DFT results

Calculations on Zr3TiO8 (P-43m) with r2SCAN yield a cell volume per atom of 10.9 Å³/atom.
When Bi2TmO4Cl (P4/mmm) is measured, the volume is 16.29 Å³/atom (diffraction). Calculations on tetragonal Bi2TmO4Cl (#123) with r2SCAN+rVV10 yield a cell volume per atom of 16.1 Å³/atom.
Calculations on AgAlTeS (Cc) with r2SCAN+rVV10 yield a cell volume per atom of 25.2 Å³/atom.
With r2SCAN, we obtain for orthorhombic Al3Zr2 (#43) a cell volume per atom of 18.6 Å³/atom.
Calculations on orthorhombic AlZnSbTe (#29) with PBEsol yield a cell volume per atom of 28.5 Å³/atom.
Calculations on La2Cu2Tl (Cmmm) with r2SCAN yield a cell volume per atom of 24.7 Å³/atom.
With r2SCAN+rVV10, we obtain for tetragonal Mg5Te4S (#82) a cell volume per atom of 30.9 Å³/atom.
Calculations on monoclinic InMgAgSe3 (#8) with r2SCAN yield a cell volume per atom of 27.4 Å³/atom.
With r2SCAN, we obtain for monoclinic Zn2MoO7S (#4) a cell volume per atom of 13.2 Å³/atom.
Calculations on tetragonal ZnMgS2 (#115) with HSEsol yield a cell volume per atom of 20.8 Å³/atom.
Calculations on orthorhombic CuSc2Se (#63) with r2SCAN yield a cell volume per atom of 19.1 Å³/atom.
Calculations on orthorhombic Y2B4C (#71) with r2SCAN yield a cell volume per atom of 11.7 Å³/atom.
With r2SCAN+rVV10, we obtain for trigonal BiGeTe3 (#162) a cell volume per atom of 34.0 Å³/atom.
Calculations on orthorhombic Al4NiSr (#63) with r2SCAN yield a cell volume per atom of 18.6 Å³/atom.
Calculations on tetragonal W4ZrO12 (#139) with r2SCAN+rVV10 yield a cell volume per atom of 12.3 Å³/atom.
Calculations on trigonal CdMg4Se5 (#156) with r2SCAN yield a cell volume per atom of 26.8 Å³/atom.
Measurements on Ca3GeN (Pm-3m) find a volume of 21.53 Å³/atom (diffraction). Calculations on Ca3GeN (Pm-3m) with r2SCAN yield a cell volume per atom of 22.1 Å³/atom.
With r2SCANh, we obtain for trigonal Zn4MgO5 (#156) a cell volume per atom of 11.7 Å³/atom.
Calculations on rhombohedral HfMgO3 (#148) with PBE0 yield a cell volume per atom of 11.5 Å³/atom.
Experiment gives Ga4CaBaO8 (Imm2) a volume of 14.01 Å³/atom (293 K, diffraction). With HSEsol, we obtain for trigonal Ga4CaBaO8 (#162) a cell volume per atom of 13.4 Å³/atom.
Calculations on orthorhombic Sn3Rb2O7 (#62) with r2SCAN yield a cell volume per atom of 14.8 Å³/atom.
With HSEsol, we obtain for tetragonal AgLaF4 (#123) a cell volume per atom of 15.6 Å³/atom.
Calculations on rhombohedral VZrO3 (#161) with r2SCAN+U yield a cell volume per atom of 11.8 Å³/atom.
With r2SCAN, we obtain for orthorhombic Rh2Sr3O7 (#68) a cell volume per atom of 13.1 Å³/atom.